Simulation summary

According to HSE06, Ba2PtCu (R3m) (biaxial ε_∥ = -1.5%, (0001) plane) has a volume per atom of 36.9 Å3/atom.

According to PET-OMAD-S (machine-learned potential), WTiSi2C4 (P3m1) (ordered, space group P3m1, 30% unlike pairs) has a volume per atom of 11.6 Å3/atom.

According to r2SCAN, Cu2CdGeSe2Te2 (Fmm2) (uniaxial strain ∥ [100]: -1.6%) has a volume per atom of 25.7 Å3/atom.

In the lab, unstrained PdSe2 (Pbca) shows a volume of 21.20 Å³/atom (diffraction). At the revTPSS level, 1T-palladium diselenide (uniaxial strain ∥ [0001]: +2.4%) shows a volume per atom of 20.1 Å3/atom.

According to PBEsol, Al5InSb2As4 (P3m1) has a volume per atom of 25.8 Å3/atom.

At the PET-OMat-S (machine-learned potential) level, In3P2As (I4/mmm) shows a volume per atom of 22.0 Å3/atom.

According to rVV10, C3H6S (P21/c) (under 1.5 GPa pressure) has a volume per atom of 8.8 Å3/atom.

At the HSE06 level, Sc4SbS2 (Cmcm) (biaxial ε_∥ = -4.5%, (001) plane) shows a volume per atom of 19.3 Å3/atom.